Q: What does DFT (r2SCAN) give for AlGa₃La(100) surface (I4mm, No. 107) (11.2 Å thick film)?
A: The work function Φ is 3.9 eV.

Task: estimate the AM05 result for H₅K₃Pt (P4/mbm, No. 127).
Answer: computed widest gap in the density of states around E_F 3.097 eV and computed HOMO-LUMO energy gap ΔE_HL 3.097 eV

Task: estimate the MACE-MPA-0 (machine-learned potential) result for HfVS2Se2 (C2/m) (remark: doubtful: it includes the strain energy of another functional's geometry).
Answer: formation energy from the elements -1.1 eV per atom

Task: estimate the hybrid DFT (HSE06) result for Pt₇Sc₃Si₄ (P-1, No. 2).
Answer: density of electronic states g(E) within roughly 0.4 eV on either side of the Fermi level 0.302 states/eV per atom

Q: What does r2SCAN+SOC give for P substituting for S in a sheet of CoSTe (on 1 of 12 sublattice sites) (remark: doubtful: it includes the strain energy of another functional's geometry)?
A: The substitutional energy is 0.7 eV.

Task: estimate the DFT (r2SCAN) result for Se substituting for Cl in cesium sodium iron chloride (I4/mmm, No. 139) (on 1 of 18 sublattice sites).
Answer: substitutional energy 2.8 eV

Task: estimate the DFT (r2SCAN) result for Ga₂Se₄Te (I4/m, No. 87).
Answer: incompressibility 22 GPa

Task: estimate the hybrid DFT (HSE06) result for S substituting for As in AsCa₂K₂P (P4mm, No. 99) (on 1 of 4 sublattice sites).
Answer: computed widest gap in the density of states around E_F 1.866 eV and computed HOMO-LUMO energy gap ΔE_HL 0.000 eV

Task: estimate the hybrid DFT (HSE06) result for a thin (100)-oriented layer of BiGe₂HfO₈ (around 10 Å in thickness).
Answer: computed bandgap 0.0 eV

When Al2FeMn (alloy, Pm-3m) is measured, the saturation moment per atom is 0.44 μB (2 K, SQUID).
Task: estimate the DFT (PBEsol) result for Al₂FeMn (Fm-3m, No. 225).
Answer: net magnetic moment μ 0.7 μB/atom

Q: What does DFT (r2SCAN) give for Ni3AuSb8 (R-3)?
A: The formation energy from the elements is -0.1 eV per atom.

Q: What does HSEsol+SOC give for the (001) surface of HfNbAg (P4/nmm) (9.6 Å film)?
A: The density of electronic states g(E) within roughly 0.2 eV on either side of the Fermi level is 1.129 states/eV per atom.

Q: What does DFT (r2SCAN) give for Mg substituting for In in Ga₃InP₄ (Amm2, No. 38) (on 1 of 4 sublattice sites)?
A: The a-axis length is 3.901 angstrom, the lattice parameter b is 7.872 angstrom, the unit cell dimension c is 11.19 angstrom, the ⟨d_NN⟩ (dopant site, 4-fold coordination) is 2.462 angstrom and the per-atom volume change ΔV/V_0 is -0.530 %.

Task: estimate the DFT (r2SCAN) result for Ba₃Mo₂O₉ (R-3c, No. 167).
Answer: computed bandgap 3.1 eV

Task: estimate the SG4 result for Sr2Ni3 (P-3m1).
Answer: density of electronic states g(E) within roughly 0.2 eV on either side of the Fermi level 0.899 states/eV per atom

Q: What does DFT (LDA) give for a thin (0001)-oriented layer of Li₂NiO₂ (around 10 Å in thickness)?
A: The net magnetic moment μ is 0.4 μB/atom.